Computed values

| Formula | Symmetry | System | Method | Remark | Result |
|---|---|---|---|---|---|
| orthorhombic Pt3Cd7 | Imm2, No. 44 | compare: mixture | BEEF-vdW | - | E_f (BEEF-vdW) -0.244 eV/atom; BEEF-vdW ensemble standard deviation of the formation energy 0.075 eV/atom; spread in the energy relative to the mixture of competing phases 18 meV/atom; ensemble fraction with E < E(competing-phase mixture) 1 % |
| tetragonal KHfNbN3 | P4/nmm, No. 129 | - | r²SCAN | - | calculated energy gap 0.0 eV |
| hexagonal Ag3Zn | P-6m2, No. 187 | - | r²SCAN | - | crystallographic density Dx 9.76 g/cc; cohesive energy of the solid 2.52 eV/atom; electronic density of states at the Fermi level N(EF) 0.314 per eV per atom |
| orthorhombic CsRbSmYS4 | Pmma, No. 51 | - | r²SCAN | - | crystallographic density Dx 4.19 g/cc; E_compound − E_competing phases 11 meV/atom |
| trigonal Mg3Se2S | P-3m1, No. 164 | - | r²SCAN+rVV10 | - | shear modulus 51 GPa; Young modulus 124 GPa |
| monoclinic NbVO4 | P21/c, No. 14 | - | r²SCAN+U | - | net magnetization 0.0 μ_B/atom |
| orthorhombic BiSb3O6 | Pnma, No. 62 | - | r²SCAN | - | formation enthalpy -1.4 eV/atom |
| monticellite (CaMgSiO4) | Pnma | - | an estimate of Ce³⁺'s light (PBEsol ΔSCF and a learned potential's force constants, scaled to measurement) | - | estimated Ce³⁺ 5d→4f emission energy 3.18 eV |
| Sc2Hf5Ta3C10 | R-3m | - | r²SCAN | - | formation enthalpy -1.0 eV/atom |
| ZnMnO3 | R-3 | (0001) surface, on: cation | r²SCAN | - | H2O adsorption energy at a metal or metalloid cation site -0.83 eV; NH3 adsorption energy at a metal or metalloid cation site -1.10 eV; H2O adsorption energy minus NH3 adsorption energy on a metal/metalloid cation 0.27 eV |
| tetragonal Pt2Zn | I4/mmm, No. 139 | (102) surface plane | r²SCAN | - | WF 5.0 eV |
| KTlAl2As4S10 | P1 | (010) surface | r²SCAN | - | γ_surf 0.4 J/m^2 |
| tetragonal VNi5Zn2 | I4/mmm, No. 139 | B_i | r²SCAN | in a cell of 16 atoms | Eb of one added B atom -0.45 eV; volume change on inserting one B atom 9.3 Å^3 |
| orthorhombic Hf2GeSi3 | Amm2, No. 38 | (100) surface plane | r²SCAN | - | γ_surf 1.4 J/m^2 |
| triclinic BiZnHf2Ti3NbO16 | P-1, No. 2 | - | r²SCAN+rVV10 | - | B0 151 GPa |
| tetragonal Na3Li3Sb2 | P-4m2, No. 115 | H_i | the study of a defect (r²SCAN+rVV10, against HSE06's band edges) | - | ΔHf of the defect at EF = E_VBM + Eg/2 in its most favorable growth limit 1.72 eV |
| Ru2GaGe | Fm-3m | - | r²SCAN | - | crystallographic density Dx 10.61 g/cc; E_compound − E_competing phases 1 meV/atom; cohesive energy of the solid 5.13 eV/atom; electronic density of states at the Fermi level N(EF) 0.48 per eV per atom |
| tetragonal K2VO(P2O7) | P4bm, No. 100 | - | r²SCAN+U | - | calculated Eg after Li filling 1.53 eV |
| tetragonal Be7PbGe8P16 | P-4, No. 81 | - | r²SCANh | - | net magnetization 0.0 μ_B/atom |
| orthorhombic YUO4 | Fddd, No. 70 | - | r²SCAN | - | net magnetization 0.2 μ_B/atom |
| LaSc4GeN3 | Cmcm | - | r²SCAN | the magnetic order is undecided | maximum on-site magnetic moment 0.12 Bohr magnetons; magnetisation μ0M 0.10 T; spin polarization ratio at the Fermi energy (absolute value) 17 % |
| rhombohedral TlSc3Ta11C7S14 | R3, No. 146 | - | r²SCAN | - | crystallographic density Dx 6.60 g/cc; E_compound − E_competing phases 129 meV/atom; cohesive energy of the solid 6.56 eV/atom; electronic density of states at the Fermi level N(EF) 0.29 per eV per atom |
| orthorhombic Ba3Mg2Sn3 | Cmcm, No. 63 | - | r²SCAN | - | crystallographic density Dx 4.85 g/cc; E_compound − E_competing phases 10 meV/atom; cohesive energy of the solid 3.14 eV/atom; electronic density of states at the Fermi level N(EF) 0.14 per eV per atom |
| tetragonal V2FePd3 | P4/mmm, No. 123 | nonmagnetic calculation | r²SCAN | - | B0 212 GPa |